First-principles data

Formula, Symmetry, Case, Functional, Result, experiment
CdZrSb2, P3m1, -, PBE, lattice constant a 4.737 Å; lattice constant c 6.268 Å, -
orthorhombic PdSn, Pnma, -, r2SCAN, lattice constant a 6.155 Å; lattice constant b 3.918 Å; lattice constant c 6.476 Å; density 9.576 g/cm³; mean distance to the nearest neighbour 2.668 Å; shortest distance between two atoms 2.668 Å, "a = 6.13 Å (oP8, on the paper's own axes)"
cubic aluminum nitride (AlN), Fm-3m, -, PBE, lattice constant a 4.078 Å; density 4.015 g/cm³; mean distance to the nearest neighbour 2.039 Å; shortest distance between two atoms 2.039 Å, "a = 4.045 Å (powder); AlN (wurtzite, P63mc): density = 3.26 g/cm³ (300 K)"
wurtzite zinc selenide, P63mc, "As_Se defect, site fraction 1/18", PBEsol, lattice constant a 3.964 Å; lattice constant c 6.555 Å; mean distance from the doped site to its 4 nearest neighbours 2.384 Å; change in volume per atom -0.119 %, -
orthorhombic ordered AlAs0.25Sb0.75, Amm2, "Cd_Al defect (next to 4 Sb), site fraction 1/16", r2SCAN, lattice constant a 4.260 Å; lattice constant b 8.617 Å; lattice constant c 12.21 Å; mean distance from the doped site to its 4 nearest neighbours 2.751 Å; change in volume per atom 0.749 %, -
PtNiCuAl3, R3m, -, r2SCAN, lattice constant a 4.028 Å; lattice constant c 20.21 Å, -
Al4Te2SeS, Pm, "As substituting for S, 1 in 4", PBE, lattice constant a 6.229 Å; lattice constant b 3.995 Å; lattice constant c 9.479 Å; mean distance from the doped site to its 3 nearest neighbours 2.460 Å; change in volume per atom 1.190 %, -
Co, Fm-3m, -, PBEsol, lattice constant a 3.470 Å; density 9.371 g/cm³; mean distance to the nearest neighbour 2.453 Å; shortest distance between two atoms 2.453 Å, "a = 3.554 Å (fcc, X-ray diffraction), density = 8.8 g/cm³ (fcc, 298 K)"
Sn3Ge2, Cm, -, r2SCAN, lattice constant a 7.608 Å; lattice constant b 4.423 Å; lattice constant c 18.09 Å; density 5.521 g/cm³; mean distance to the nearest neighbour 2.633 Å; mean distance from Ge to its 4 nearest neighbours 2.650 Å, -
trigonal ordered Sn0.25Si0.25Ge0.5, P3m1, "Al_Sn defect, site fraction 1/9", PBE, lattice constant a 4.121 Å; lattice constant c 6.893 Å; mean distance from the doped site to its 4 nearest neighbours 2.479 Å; change in volume per atom -1.485 %, -
hexagonal Al2ILa2, P63/mmc, -, PBEsol, lattice constant a 4.362 Å; lattice constant c 17.23 Å; density 5.365 g/cm³; mean distance to the nearest neighbour 2.965 Å; shortest distance between two atoms 2.528 Å, "a = 4.372, c = 17.605 Å (diffraction)"
AgCrP2Se6, C2, -, rev-vdW-DF2, lattice constant a 6.331 Å; lattice constant b 10.97 Å; lattice constant c 6.971 Å; density 4.980 g/cm³; mean distance to the nearest neighbour 2.327 Å; β of the conventional cell 106.7 °, -
monoclinic Al2Ga2NP3, Pm, -, PBE, lattice constant a 6.434 Å; lattice constant b 3.742 Å; lattice constant c 6.454 Å; density 3.400 g/cm³; mean distance to the nearest neighbour 2.169 Å; β of the conventional cell 109.2 °, -
cubic N2NiO6, Pa-3, -, PBE, lattice constant a 7.500 Å, a = 7.31 Å (diffraction)
orthorhombic ordered Co2Si0.5Ge0.5, Pmc21, "Fe_Co defect (next to 8 Co, 3 Ge and 2 Si), 6.25% Fe doping", PBEsol, lattice constant a 3.717 Å; lattice constant b 7.071 Å; lattice constant c 4.887 Å; mean distance from the doped site to its 13 nearest neighbours 2.524 Å; change in volume per atom 0.336 %, -
SiCO4, P21, "B substituting for C, 1 in 4", PBEsol, lattice constant a 4.536 Å; lattice constant b 4.370 Å; lattice constant c 6.199 Å; mean distance from the doped site to its 4 nearest neighbours 1.474 Å; change in volume per atom 3.507 %, -